First-principles data

r²SCAN+rVV10 predicts that Cu2Se3 in Fdd2 has a net magnetic moment μ of 0.00 μB per atom.

r2SCAN gives the (101) surface plane of Cu2InGaS4 in I-4 a surface energy of 0.53 J/m2.

When TaS2 (Fmm2) is measured, the volume is 35.06 Å³/atom (diffraction). vdW-DF-cx predicts that 3R-TaS2 in R3m has a mean atomic volume of 19.0 Å³ per atom.

r²SCAN+rVV10 predicts that HgIn2Se4 in I-4 (elements: metals) has a ΔE for the lowest-energy site swap of two unlike atoms of 0.22 eV.

DD-RSH-CAM with spin-orbit coupling predicts that Ag2GeS3 in Cmc21 has a calculated smallest vertical gap relative to the band gap E_g, both from DD-RSH-CAM of 0.17 eV.

r2SCAN gives NaP4N7 in C2/c a BTE-calculated LTC along the a axis at 300 K using r2SCAN of 12.20 W/(m K), a κ_lat,b (300 K, BTE, r2SCAN) of 17.35 W/(m K), a lattice thermal conductivity κ_L in the c direction at 300 K from the phonon BTE with the r2SCAN functional of 29.00 W/(m K), a phonon mean-free-path at a normalised accumulated thermal conductivity of 0.5 at 300 K (Peierls–Boltzmann equation, r²SCAN) of 84.6 nm, a r2SCAN-BTE orientationally averaged lattice thermal conductivity at 300 K in the isotopically pure limit of 19.12 W/(m K) and a r2SCAN BTE 4ph share of heat-carrying phonon scattering at T = 300 K of 10.8 %.

r²SCAN, harmonic gives MgZr2Ga2 in P4/mbm a lowest zone-centre optical mode frequency calculated with r2SCAN (negative if imaginary) of 116 1/cm, a largest vibrational wavenumber at the Brillouin-zone centre (r2SCAN, LO shift omitted) of 277 1/cm, a r2SCAN minimum phonon frequency ω_min over cell-doubling modes (< 0 if imaginary) of 54 1/cm, a largest imaginary phonon frequency (r2SCAN, given as negative, 0 if none) of 0 1/cm, a highest phonon frequency calculated with r2SCAN of 287 1/cm and a centre of gravity of the r²SCAN vibrational density of states of 177 1/cm.

r2SCAN gives PtGeSe in Pca2_1 a lattice contribution to the thermal conductivity at 300 K, maximized over direction (Boltzmann equation, r2SCAN functional) of 17.17 W/(m K).